{"formula": "RbC₂O₂", "sg": "No. 12", "xc": "DFT-r2SCAN", "remark": "doubtful: it relaxed to a cell whose proportions differ from the given one's by over 8%; without LO-TO splitting", "highest phonon wavenumber at q = 0 (without LO–TO splitting) [1/cm]": 1796}
{"formula": "Hf₂CO", "sg": "No. 123", "xc": "r2SCAN+rVV10", "formation energy from the elements [eV atom⁻¹]": -1.92}
{"formula": "BiGaO₄", "sg": "No. 65", "case": "under +4.5% shear between [100] and [001]", "xc": "DFT-PBEsol", "remark": "doubtful", "minimum optical phonon frequency ω_min at the Γ point (imaginary modes negative) [1/cm]": 86.92}
{"formula": "Ru₂Nb₂CN", "sg": "No. 44", "xc": "DFT-r2SCAN", "volume [Å³/atom]": 12.5}
{"formula": "Cu₄As", "sg": "No. 87", "xc": "PET-OMAD-S (machine-learned potential)", "remark": "without LO-TO splitting", "highest phonon wavenumber at q = 0 (without LO–TO splitting) [1/cm]": 197}
{"formula": "PdIrV", "sg": "No. 194", "xc": "DFT-HSE06", "calculated band gap Eg [eV]": 0.00}
{"formula": "IrGe", "sg": "P4/nmm", "xc": "MACE-MPA-0 (machine-learned potential)", "remark": "without LO-TO splitting", "highest phonon wavenumber at q = 0 (without LO–TO splitting) [1/cm]": 196}
{"formula": "Rb₄HFBr₂", "sg": "No. 10", "xc": "DFT-HSE06", "bulk elastic modulus [GPa]": 14}
{"formula": "HgSiS", "sg": "Pmn21", "xc": "DFT-r2SCAN", "minimum optical phonon frequency ω_min at the Γ point (imaginary modes negative) [1/cm]": 24.38}
{"formula": "ScInZr4N6", "sg": "C2/m", "xc": "DFT-r2SCAN", "electronic density of states near the Fermi level (within about 0.4 eV) [states/eV per atom]": 0.225, "largest normal-mode wavenumber at the simulation cell's Brillouin-zone center [1/cm]": 579.9, "energy of mixing ΔE_mix (reference states: ScZr₂N₃ and InZr₂N₃, both in space group P3̄m1) [meV atom⁻¹]": 20.73}
{"formula": "ordered SnS₁.₅Te₀.₂₅Se₀.₂₅", "sg": "No. 1", "xc": "HSE06+D3(BJ)", "formation energy from the elements [eV atom⁻¹]": -0.51}
{"formula": "ordered SnS₀.₁₂₅Se₀.₃₇₅Te₀.₅", "sg": "No. 166", "case": "in the unit cell of Pb₈SSe₃Te₄", "xc": "HSE12s+SOC", "remark": "doubtful: the gap is so narrow that the bands may be crossed or inverted", "calculated Eg (direct) [eV]": 0.037}
{"formula": "NiAs-type CuSn", "xc": "DFT (LDA)", "volume [Å³/atom]": 17.8, "experiment": "volume = 19.33 Å³/atom (diffraction)"}
{"formula": "Cu₂AgRu₃", "sg": "No. 123", "xc": "PET-OMAD-S (machine-learned potential)", "formation energy from the elements [eV atom⁻¹]": 0.50}
{"formula": "Zn₂AuZr", "sg": "No. 123", "xc": "DFT-r2SCAN", "density [g/cm^3]": 10.08, "mean nearest-neighbor separation [Å]": 2.879, "a-axis lattice constant [Å]": 4.071, "unit cell dimension c [Å]": 4.163, "mean bond length between the Zn site and its 12 nearest neighbours [Å]": 2.901}
{"formula": "Rb₂K₂SeSO₆", "sg": "No. 156", "xc": "DFT-PBEsol", "single-crystal elastic constant C44 [GPa]": 5.75, "largest normal-mode wavenumber at the simulation cell's Brillouin-zone center [1/cm]": 937.0, "Poisson's ratio (Voigt–Reuss–Hill average)": 0.351, "polycrystalline longitudinal elastic wave velocity vl [km s⁻¹]": 3.432, "polycrystalline shear wave velocity [km s⁻¹]": 1.643, "elastic Debye temperature θD [K]": 203.8}
{"formula": "RuTiLiAs", "sg": "No. 216", "xc": "M08-SO", "calculated Eg (direct) [eV]": 4.382}
{"formula": "YbNi2Si2", "sg": "I4/mmm", "case": "+0.75% biaxial strain in the (100) plane", "xc": "DFT-r2SCAN", "minimum optical phonon frequency ω_min at the Γ point (imaginary modes negative) [1/cm]": 128.4}
{"formula": "CsCP", "sg": "No. 160", "xc": "HISS+SOC", "elastic Debye temperature θD [K]": 97.57}
{"formula": "Ba2BiNbO6", "sg": "C2/m", "xc": "HLE17", "remark": "doubtful", "directionally averaged hole effective mass (harmonic mean) [mₑ]": 0.444}
{"formula": "InCuSr", "sg": "No. 12", "xc": "DFT-PBEsol", "electronic density of states near the Fermi level (within about 0.2 eV) [states/eV per atom]": 0.549, "Voigt–Reuss–Hill shear modulus [GPa]": 15.93, "Hill Young's modulus EH [GPa]": 41.96, "direction-averaged Drude plasma frequency [eV]": 3.797, "⟨ρλ⟩ (orientational average) [10⁻¹⁶ Ω m²]": 18.17, "Poisson's ratio (Voigt–Reuss–Hill average)": 0.317}
{"formula": "AlGaO₃", "sg": "No. 161", "xc": "DFT (LDA)", "remark": "doubtful: it includes the strain energy of another functional's geometry", "formation energy from the elements [eV atom⁻¹]": -2.87}
{"formula": "Zn₂BeMnO₄", "sg": "No. 121", "case": "-2.4% [110] uniaxial strain", "xc": "r2SCAN+rVV10", "volume [Å³/atom]": 10.4}
{"formula": "AlGa₄Ir₄B", "sg": "No. 12", "xc": "DFT-r2SCAN", "minimum optical phonon frequency ω_min at the Γ point (imaginary modes negative) [1/cm]": 40.35}
{"formula": "Rh₆Zr₂B", "sg": "No. 225", "xc": "vdW-DF3-opt1", "electronic density of states near the Fermi level (within about 0.2 eV) [states/eV per atom]": 0.660}
{"formula": "alpha-PbO2", "sg": "Pbcn", "case": "+1% uniaxial strain along [100]", "xc": "DFT (LDA)", "energy relative to the unstrained structure [meV atom⁻¹]": 0.357, "uniaxial normal stress (compression negative) [GPa]": 0.944}
{"formula": "InSc₂N", "sg": "No. 12", "xc": "DFT-HSE06", "calculated band gap Eg [eV]": 0.00}
{"formula": "Bi₄Ba₃O₉", "sg": "No. 155", "xc": "DFT-PBEsol", "volume [Å³/atom]": 19.1}
{"formula": "ordered Ti₁.₅Hf₀.₅AlC", "sg": "No. 156", "xc": "DFT-HSE06", "remark": "without LO-TO splitting", "highest phonon wavenumber at q = 0 (without LO–TO splitting) [1/cm]": 655}
{"formula": "ordered Cd₀.₇₅Zn₀.₂₅S₀.₅Te₀.₅", "sg": "No. 156", "case": "pressurized to 3 GPa", "xc": "PET-MAD-S 1.6 (machine-learned potential)", "remark": "without LO-TO splitting", "highest phonon wavenumber at q = 0 (without LO–TO splitting) [1/cm]": 321}
{"formula": "SnKSe₂S", "sg": "No. 2", "xc": "DFT-r2SCAN", "remark": "doubtful: the cell and its end members may not have kept one structure", "energy of mixing ΔE_mix (reference states: KSnS₃ and KSnSe₃, both in space group P1̄) [meV atom⁻¹]": 13.76}
{"formula": "ordered Ga₀.₂₅Al₀.₇₅P₀.₂₅As₀.₇₅", "sg": "No. 6", "xc": "DFT-r2SCAN", "a-axis lattice constant [Å]": 5.620, "b-axis lattice constant [Å]": 3.976, "unit cell dimension c [Å]": 7.953, "density [g/cm^3]": 3.797, "mean nearest-neighbor separation [Å]": 2.415, "conventional unit cell angle β [deg]": 90.03}